Computed values

When CaPb$_4$Se$_5$ (I4/m, #87) is calculated with HSE, the calculated energy gap is 1.44 eV. When TlCdF3 (Pm-3m) is calculated with HSE, the calculated energy gap is 5.45 eV. When LaSiP$_3$ (P2$_1$/c, #14) is calculated with r²SCAN, the calculated energy gap is 0.96 eV. We ran HSE on RbAlW2O8 (P-3m1) and found that its calculated energy gap is 6.31 eV. We ran HSE on RbScCl$_2$F$_2$ (P4/mmm, #123) and found that its calculated energy gap is 6.14 eV. We ran r²SCAN on Mn$_2$Co$_4$SnSb (P4/mmm, #123) and found that its calculated energy gap is 0.00 eV. We ran HSE on Rb2Li2SiO4 (P-1) and found that its calculated energy gap is 5.73 eV. We ran HSE on Ba$_2$SrV$_2$O$_8$ (R3m, #160) and found that its calculated energy gap is 5.35 eV. We ran HSE on BiOI (I4/mmm, #139) and found that its calculated energy gap is 2.31 eV. In experiments on BiOI (P4/nmm), the band gap is 1.8 eV. When MgFeBeH$_6$ (I$\bar{4}$, #82) is calculated with HSE, the calculated energy gap is 4.21 eV. When NbFeCoGe (F-43m) is calculated with r²SCAN, the calculated energy gap is 0.00 eV. When Fe2P-type BaI$_2$ is calculated with HSE, the calculated energy gap is 3.88 eV. When TlLaO$_2$ (R$\bar{3}$m, #166) (start: r²SCAN) is calculated with GW (G0W0 from r2SCAN), the calculated energy gap is 2.71 eV. We ran DD-r2SCANH with spin-orbit coupling on powellite (CaMoO$_4$) and found that its calculated energy gap is 6.08 eV. Experimentally, it has a band gap of 3.79 eV (tetragonal scheelite, powder, UV-vis diffuse reflectance). When Zn2NI (Pnma) is calculated with HSE, the calculated energy gap is 3.00 eV. When Hg$_3$S$_2$F$_2$ (I2$_1$3, #199) is calculated with HSE, the calculated energy gap is 3.25 eV. We ran GGA-PBE on KTe (P6$_3$/mmc, #194) and found that its calculated energy gap is 0.68 eV. When Be(H2PO2)2 (I-42d) is calculated with HSE, the calculated energy gap is 7.16 eV. We ran r2SCAN+rVV10 on Tl$_2$CaTa$_2$O$_7$ (C2/m, #12) and found that its calculated energy gap is 2.00 eV. We ran r²SCAN on Li2RhPd4Al3 (R-3m) (no spin) and found that its calculated energy gap is 0.00 eV. When γ-TiH (P4$_2$/mmc, #131) is calculated with GGA-PBE, the calculated energy gap is 0.00 eV. When La$_2$CoFeO$_6$ (R$\bar{3}$, #148) is calculated with r²SCAN, the calculated energy gap is 1.24 eV. When Cd(NH$_2$)I (Pmma, #51) is calculated with HSE, the calculated energy gap is 3.38 eV. When K$_3$TaSe$_5$ (P6$_3$/m, #176) is calculated with HSE, the calculated energy gap is 0.00 eV.